Compound; Symmetry; System; Theory; Volume [Å³/atom]; observed
hexagonal Ta₂SrBa₃O₉; P6₃/mmc, hexagonal; -; r²SCAN; 16.6; volume 16.34 Å³/atom (diffraction)
tetragonal Mo₄TlO₆; P4/mbm, tetragonal; -; r²SCAN; 12.4; -
monoclinic NpBa₂CsO₆; Pc, monoclinic; spin polarisation off; r²SCAN; 19.0; -
Ag2ZnSiS4; Pc; -; r²SCAN; 20.9; -
tetragonal FeMnW₂; P4/mmm, tetragonal; -; r²SCAN; 13.8; -
monoclinic V₂NiSe₄; C2/m, monoclinic; -; r²SCAN; 18.8; volume 17.41 Å³/atom (diffraction)
orthorhombic AlSmSr₂O₅; Fmmm, orthorhombic; -; HSE; 13.7; -
CsNbI4Cl2; Cm; -; HSEsol; 39.8; -